Calculations on Cd4SbP3 [P21] with r2SCAN+rVV10 yield a calculated VBM–CBM gap of 0.54 eV.
Calculations on SnHfO4 [P21212, no. 18] with hybrid DFT (HSE06) yield a calculated VBM–CBM gap of 4.86 eV.
Calculations on CdCu2P8 [P-1, no. 2] with hybrid DFT (HSE06) yield a calculated VBM–CBM gap of 1.17 eV.
With DFT (r2SCAN), we obtain for TaNb6Al [I4/mmm] a calculated VBM–CBM gap of 0.00 eV.
Calculations on Al2Sc5LuLa8O24 [P-1, no. 2] with DFT (r2SCAN) yield a calculated VBM–CBM gap of 4.31 eV.
With DFT (r2SCAN), we obtain for PbPa2C [P4/nmm, no. 129] a calculated VBM–CBM gap of 0.00 eV.
Calculations on AlTaO4 (aluminium tantalate) [Cmmm, no. 65] with hybrid DFT (HSE06) yield a calculated VBM–CBM gap of 3.49 eV.
With r2SCAN+rVV10, we obtain for PrNdTe2 [R-3m] (remark: 4f levels left out) a calculated VBM–CBM gap of 0.00 eV.
Calculations on PdRb2Ge2S6 [Immm, no. 71] with rev-vdW-DF2 yield a calculated VBM–CBM gap of 1.32 eV.
In experiments on SnO2 (P42/mnm), the band gap is 3.7 eV (rutile). Calculations on rutile stannic oxide [P42/mnm, no. 136] with r2SCANh yield a calculated VBM–CBM gap of 2.79 eV.
Calculations on ScTlSe2 [P63/mmc, no. 194] with r2SCAN+rVV10 yield a calculated VBM–CBM gap of 0.87 eV.
With DFT (r2SCAN), we obtain for pyrite-type zinc diselenide [Pa-3, no. 205] a calculated VBM–CBM gap of 1.14 eV.
With hybrid DFT (HSE06), we obtain for Y2O2(CO3) (yttrium oxycarbonate) [Cmcm, no. 63] a calculated VBM–CBM gap of 6.03 eV.
With hybrid DFT (HSE06), we obtain for Na2GeSi3P6 [C2, no. 5] a calculated VBM–CBM gap of 1.44 eV.
With G0W0 with spin-orbit coupling, we obtain for Ca2SiTeO7 [Imma, no. 74] a calculated VBM–CBM gap of 5.06 eV.
With DD-RSH-CAM with spin-orbit coupling, we obtain for orthorhombic GaScSr2O5 a calculated VBM–CBM gap of 6.00 eV.
Calculations on WTiO5 [P4/nmm, no. 129] with hybrid DFT (HSE06) yield a calculated VBM–CBM gap of 3.31 eV.
Calculations on Mg2HfCN4 [P-3m1, no. 164] with hybrid DFT (HSE06) yield a calculated VBM–CBM gap of 2.83 eV.
Calculations on Re6Ra4O19 [I23, no. 197] with hybrid DFT (HSE06) yield a calculated VBM–CBM gap of 0.00 eV.
With r2SCANh, we obtain for BaSeF [C2/m, no. 12] a calculated VBM–CBM gap of 0.00 eV.
Calculations on Bi8SiF6 [P1, no. 1] with DFT (r2SCAN) yield a calculated VBM–CBM gap of 0.61 eV.
With DD-r2SCANH with spin-orbit coupling, we obtain for In2Al3As5 [Imm2] a calculated VBM–CBM gap of 1.89 eV.
Experimentally, MgNb2O6 (Pbcn) has an optical gap of 4.2 eV (single crystal, 15 K, optical absorption edge). Calculations on columbite magnesium niobate with DD-RSH-CAM with spin-orbit coupling yield a calculated VBM–CBM gap of 6.35 eV.
Calculations on C2HN3 [P63/mcm, no. 193] with DD-r2SCANH yield a calculated VBM–CBM gap of 5.70 eV.